## Tl3SbO3 [R3m, no. 160]
GGA-PBE results
volume: 23.5 Å³ per atom

## MoW2O9 [Cmmm, no. 65]
r²SCAN+rVV10 results
volume: 14.8 Å³ per atom

## InGaN2 [P3m1, no. 156]
GFN1-xTB (tight binding) results
volume: 15.0 Å³ per atom

## cubic ZrO2
GGA-PBEsol results
volume: 10.8 Å³ per atom
lab value: volume = 11.34 Å³/atom (diffraction)